First-principles data

| Formula | Symmetry | Case | Method | Remark | Result | experiment |
|---|---|---|---|---|---|---|
| GaAl2N3 | I4/mmm | at 10 GPa | r2SCANh | - | theoretical direct gap Eg,dir 5.430 eV | GaAl2N3 (alloy, P63mc): band gap 4.87 eV (film, optical transmittance and reflectance) |
| BAl3Sb4 | R3m | at 1.5 GPa | MACE-MPA-0 (machine-learned potential) | - | mean atomic volume 26.5 Å^3/atom | - |
| Pb3ZnSn2S6 | C2/m, monoclinic | - | PBEsol | without LO-TO splitting | ω_max(Γ) 333 cm⁻¹ | - |
| Al4CN2O | I-42m, tetragonal | 9 GPa | r2SCAN | - | ΔV/V0 -4.284 % | - |
| Rb2AuCuSe2 | C2/m, monoclinic | - | rev-vdW-DF2 | - | formation energy from the elements -0.70 eV/atom | - |
| ordered Ta0.5Nb0.5Mo | P4/mmm, tetragonal | - | LDA | - | density of states within about 0.2 eV of the Fermi energy 0.602 states/eV per atom; avg. Fermi velocity vF 7.062 10⁵ m/s | - |
| ordered Hf0.5Zr1.5Au | P4mm, tetragonal | - | PET-OMat-S (machine-learned potential) | - | formation energy from the elements -0.44 eV/atom | - |
| In5NP2As2 | R3m, rhombohedral | -0.8% isotropic strain within the (0001) plane | r2SCAN | - | lowest optical phonon frequency at Γ (imaginary shown as negative) 32.86 cm⁻¹ | - |
| LiTaOsGe | F-43m, cubic | - | PBE0 | - | theoretical direct gap Eg,dir 2.827 eV | - |
| Cu2SnTe3 | Imm2, orthorhombic | +3% isotropic strain within the (010) plane | r2SCAN | - | mean atomic volume 29.9 Å^3/atom | - |
| Y4Sn2N | I4/mmm, tetragonal | - | r2SCAN-L | - | density of states within about 0.2 eV of the Fermi energy 0.849 states/eV per atom | - |
| TaRhPt2 | P4/mmm | - | LDA | without LO-TO splitting | ω_max(Γ) 206 cm⁻¹ | - |
| Ag3Sb | Pmmn | - | MACE-MPA-0 (machine-learned potential) | - | lowest optical phonon frequency at Γ (imaginary shown as negative) 46.32 cm⁻¹ | - |
| Ti3Ir2ZnGa2Al | Amm2 | - | SevenNet-0 (machine-learned potential) | - | bulk modulus K 127 GPa | - |
| BaSiSe3 | C2/m, monoclinic | - | HSE06 | - | mean atomic volume 29.3 Å^3/atom | - |
| ZnCN2 | I-42d | -1.5% uniaxial strain along [110], other dimensions held | PBEsol | - | lowest optical phonon frequency at Γ (imaginary shown as negative) 54.05 cm⁻¹; average ε∞ 3.728; n∞ (orientational average) 1.931 | - |